In3AuAl3Ge2 in P-62m (+2.4% biaxial strain in the (10-10) plane) was studied in r2SCAN meta-GGA, where its mean density of states in a window of roughly ±0.2 eV centred on E_F equals 0.356 states/eV per atom and its average of the two in-plane principal stresses (tension taken as positive) equals 2.515 GPa.

tetragonal LaBi (lanthanum bismuthide) in P4/mmm (at p = 6 GPa) was studied in r2SCAN meta-GGA, where its unit-cell edge length a equals 4.167 Å, its unit-cell parameter c equals 3.409 Å, its mass per unit volume equals 9.760 g/cm3, its mean nearest-neighbor separation equals 3.404 Å, its minimum distance from Bi to its nearest neighbors equals 3.404 Å and its longest Bi–neighbour distance in the first coordination sphere equals 3.409 Å.

Within r2SCAN meta-GGA, monoclinic Ni-Ag-In compound NiAg5In4 in C2/m (biaxial ε_∥ = +1.2%, (001) plane) is found to have a mean density of states in a window of roughly ±0.2 eV centred on E_F of 0.419 states/eV per atom and an average of the two in-plane principal stresses (tension taken as positive) of 1.095 GPa.

Within HISS, tetragonal Sc-Co-Sn compound Sc2CoSn in P4/mmm (remark: doubtful) is found to have a magnetization M of 0.3 Bohr magnetons per atom.

Within HSE06 hybrid DFT, tetragonal calcium nickel cobalt carbide (CaNiCoC2) in I-4m2 is found to have an elastic stiffness constant C33 of 226.7 GPa, an elastic stiffness constant C44 of 19.89 GPa, a Hill-averaged Poisson ratio of 0.305, a longitudinal sound velocity v_l (polycrystalline) of 6.278 km/s, a speed of sound (shear waves, polycrystal) of 3.325 km/s and a Debye temperature from elastic wave velocities of 492.3 K.

Cd5Se4Te in R3m was studied in Stillinger-Weber (force field), where its volume equals 29 Å^3/atom.

Within rev-vdW-DF2, monoclinic O (oxygen) in C2/m (at p = 1.5 GPa) (remark: doubtful) is found to have an electron band mass of 1.24 m0.

β-krypton difluoride (at p = 2 GPa) was studied in DD-r²SCANH, where its calculated band-gap energy equals 7.5 eV.

Within DFT-LDA, tetragonal magnesium silver tin sulfide (MgAg2SnS4) in P-42m is found to have a hole eff. mass (directional harmonic avg.) of 0.339 m0.

Within r2SCAN meta-GGA, tetragonal chromium platinum phosphide (CrPt5P) in P4/mmm (magnetic configuration: parallel) is found to have a calculated band-gap energy of 0.0 eV.

Experiment gives BaAl2Si2O8 (P21/c) a volume of 14.35 Å³/atom (diffraction). Within rigid-ion Morse (force field), hexacelsian (barium aluminosilicate) in P-3 is found to have a volume of 14 Å^3/atom.

monoclinic C12H24MnN6O2S4 in P21/c (at p = 2 GPa) was studied in HSE06+D3(BJ), where its magnetization M equals 0.1 Bohr magnetons per atom.

monoclinic palladium nickel silicide (Pd2NiSi4) in C2/m (uniaxial [100] strain of +1.6%) was studied in rev-vdW-DF2, where its mean density of states in a window of roughly ±0.2 eV centred on E_F equals 0.344 states/eV per atom.

Within r²SCAN+D3(BJ), monoclinic C24H20O4 in P21/c (remark: without LO-TO splitting) is found to have a top zone-centre optical mode of 3263 cm⁻¹.

Within TM, Na2Se in Pn-3m (on the lattice of Ag2Se) is found to have a hole eff. mass (directional harmonic avg.) of 0.789 m0.

Within r2SCAN meta-GGA, tetragonal Sc-Pt-Zn compound ScPt2Zn2 in P4/mmm (cell parameters taken from LaPt2Zn2) is found to have a mean density of states in a window of roughly ±0.2 eV centred on E_F of 0.497 states/eV per atom, a VRH shear modulus G of 11.49 GPa, an isotropic Young's modulus in the Voigt–Reuss–Hill (VRH) scheme of 32.77 GPa, an elastic stiffness constant C11 of 112.7 GPa, an elastic stiffness constant C12 of 24.64 GPa and an elastic stiffness constant C13 of 60.33 GPa.

monoclinic Pt-Au-In compound PtAuIn3 in P2/m was studied in GGA-PBEsol, where its formation energy from the elements equals -0.3 eV/atom.

tetragonal Sc-Co-Ga compound Sc2CoGa in P4/mmm was studied in WC, where its volume equals 16 Å^3/atom.

Within HSE12, tetragonal Ir-Pt-Al compound Ir2PtAl3 in P4/mmm is found to have a volume of 14 Å^3/atom.

Within HSE06 hybrid DFT, rhombohedral CuSiPS in R3m is found to have a calculated lowest direct band-gap energy E_dir of 1.867 eV and a median energy of optical excitations of 5.819 eV.

Experimentally, unstrained PbGe4O9 (C2) has a volume of 12.59 Å³/atom (diffraction). Within r2SCAN meta-GGA, PbGe4O9 in C2 (+3.6% uniaxial strain along [100]) is found to have a volume of 13 Å^3/atom.

Within WC, CaCu3O4 in Cmmm (-1.5% uniaxial strain along [010]) is found to have a magnetization M of 0.0 Bohr magnetons per atom.

monoclinic LuHOSe in P21/m was studied in r2SCAN meta-GGA, where its formation energy from the elements equals -2.1 eV/atom.

tetragonal Co-Ni-Au-In compound CoNi2AuIn2 in P-4m2 was studied in r2SCAN meta-GGA (remark: not the ground state), where its mass per unit volume equals 10.53 g/cm3, its mean nearest-neighbor separation equals 2.597 Å, its unit-cell edge length a equals 3.774 Å, its unit-cell parameter c equals 6.675 Å and its mean Ni-site bond distance (CN = 9) equals 2.649 Å.

Experimentally, MnGa4 (Im-3m) has an ordered moment of 0.8 μB (cubic PtHg4 type, for Mn, 1.5 K, neutron powder diffraction). Within DFT-LDA, cubic Mn-Ga compound MnGa4 in Im-3m (remark: not the ground state) is found to have a mean density of states in a window of roughly ±0.2 eV centred on E_F of 0.539 states/eV per atom, a spin polarization ratio near the Fermi energy of 33.84 % and a max. atomic spin moment m_s of 0.441 μB.

Experimentally, C30H15IN9 (P1) has a volume of 12.37 Å³/atom (298 K, diffraction). Within r²SCAN+D3(BJ), C30H15IN9 in P1 is found to have a volume of 12 Å^3/atom.

Cd2HgSnTe4 in P1 was studied in r2SCAN meta-GGA, where its volume equals 34 Å^3/atom.

monoclinic Sc-Mg compound ScMg5 in Cm (at p = 1 GPa) was studied in GGA-PBEsol, where its unit-cell edge length a equals 11.87 Å, its length of lattice vector b equals 3.219 Å, its unit-cell parameter c equals 7.245 Å, its mass per unit volume equals 2.072 g/cm3, its mean nearest-neighbor separation equals 3.099 Å and its mean Mg-site bond distance (CN = 12) equals 3.159 Å.

Within AM05, monoclinic hafnium nitride (Hf4N3) in C2/m (biaxial ε_∥ = -3%, (001) plane) is found to have a calculated band-gap energy of 0.0 eV.

Within HSE06 hybrid DFT, orthorhombic Pb2Zn2S3Te in Amm2 (cell parameters taken from Pb2Cd2S3Te) is found to have a calculated lowest direct band-gap energy E_dir of 1.988 eV and a hole eff. mass (directional harmonic avg.) of 0.792 m0.

tetragonal Ba4GeBr10 in I4/m was studied in PET-OMat-S (machine-learned potential), where its formation energy from the elements equals -2.0 eV/atom.

Within r2SCAN meta-GGA, tetragonal BaCrO4 (barium chromate) in I41/a is found to have an electron band mass of 3.62 m0.